Simulation summary

compound & symmetry & system & functional & remark & result & experiment \\
\hline
tetragonal Mn$_{5}$Sr$_{5}$O$_{13}$ & #83 & - & r2SCAN+U & - & maximum local magnetic moment 3.21 μ_B; saturation magnetisation μ_0M_s 0.00 T & - \\
trigonal CuCoSb$_{2}$ & #164 & - & r²SCAN & - & volume per atom 18 A^3/atom & - \\
monoclinic TcVCl$_{4}$F$_{2}$ & #12 & transition: Curie & r2SCAN linear response & - & linear-response Curie–Weiss temperature Θ$_{CW}$ -579 K; magnon band width W$_{mag}$ (linear-response method) 129 meV & - \\
rhombohedral HfYN$_{2}$ & #166 & - & r²SCAN & - & magnetic moment 0.0 Bohr magnetons per atom & - \\
tetragonal Al$_{7}$Zn$_{8}$Mo$_{3}$V$_{2}$ & #139 & - & r²SCAN & - & calculated density 6.41 g/cc; energy above the lowest-energy combination of other phases 30 meV per atom; atomization energy per atom 3.37 eV/atom; electronic DOS g(E$_{F}$) 0.20 per eV per atom & - \\
tetragonal AgKF$_{2}$ & #141 & neutral potassium vacancy & r²SCAN & - & E$_{vac}$ (least electronegative species) 4.44 eV; total magnetic moment difference (cell with one vacancy minus perfect cell) 0.98 μ_B & - \\
monoclinic NiO$_{2}$H & #15 & - & r2SCAN+U & - & computed bandgap 0.8 eV & NiO2H (phase not stated): optical gap 1.75 eV (approximate, n-type, charged electrode material, optical absorption) \\
monoclinic Ti$_{2}$CuO$_{5}$ & #12 & - & r²SCAN & - & volume per atom 11 A^3/atom & - \\
orthorhombic Mn$_{2}$CoK$_{2}$S$_{4}$ & #72 & - & r2SCAN+rVV10 & - & volume per atom 22 A^3/atom & - \\
monoclinic Cu$_{2}$O$_{4}$Se & #12 & - & r2SCAN+rVV10 & - & maximum local magnetic moment 0.65 μ_B; saturation magnetisation μ_0M_s 0.00 T; E(lowest non-FM order) − E(FM) -24 meV per magnetic atom & Cu2O4Se (P213): ordered moment 0.61 μB (for Cu, total ordered moment per Cu, two-sublattice ferrimagnetic model, neutron powder diffraction), net moment 0.143 μB/atom (at 2 K, by SQUID magnetometry, on a single crystal) \\
hexagonal MoVC$_{2}$ & #194 & - & PBE & - & formation energy -0.2 eV/atom & - \\
monoclinic CrScF$_{5}$ & #15 & - & r²SCAN & - & formation energy -3.6 eV/atom & - \\
cubic Ir$_{4}$Cu$_{3}$O$_{12}$ & #204 & - & r²SCAN & - & calculated density 9.55 g/cc; energy above the lowest-energy combination of other phases 68 meV per atom; atomization energy per atom 4.70 eV/atom; electronic DOS g(E$_{F}$) 0.69 per eV per atom & - \\
ScIrSn & P-62m & - & PBE & - & volume per atom 19 A^3/atom & - \\
hexagonal Mn$_{6}$ScGe$_{6}$ & #191 & - & PBE & - & magnetic moment 0.0 Bohr magnetons per atom & - \\
HoAgSe2 & P-421m & - & HSE06 & 4f levels left out & computed minimum direct band gap 1.83 eV & - \\
rhombohedral RuIO$_{6}$ & #148 & - & r²SCAN & - & volume per atom 11 A^3/atom & - \\
tetragonal AlHf$_{2}$H & #140 & - & r²SCAN & - & magnetic moment 0.0 Bohr magnetons per atom & - \\
orthorhombic TaZrBN & #63 & - & PBE & - & volume per atom 12 A^3/atom & - \\
rhombohedral MoCrO$_{3}$ & #148 & - & r2SCAN+rVV10 & - & maximum local magnetic moment 2.28 μ_B; saturation magnetisation μ_0M_s 0.00 T; E(lowest non-FM order) − E(FM) -97 meV per magnetic atom & - \\
CoI2 & P42/nmc & - & r2SCAN+rVV10 & - & calculated density 5.02 g/cc; energy above the lowest-energy combination of other phases -94 meV per atom; atomization energy per atom 2.89 eV/atom & CoI2 (P-3m1): cohesive energy 2.52 eV per atom (heats of formation); CoI2 (hexagonal, P-3m1): density 5.6 g/cm³ (298 K) \\
hexagonal Zn$_{3}$CuRh$_{2}$U$_{3}$ & #189 & - & r²SCAN & the magnetic order is undecided & magnetic moment 0.8 Bohr magnetons per atom & - \\
tetragonal VNiLiF$_{6}$ & #102 & - & r²SCAN & - & volume per atom 11 A^3/atom & - \\
BaO2 & P63/mmc & - & r²SCAN & - & volume per atom 20 A^3/atom & BaO2 (I4/mmm): volume 16.33 Å³/atom (diffraction) \\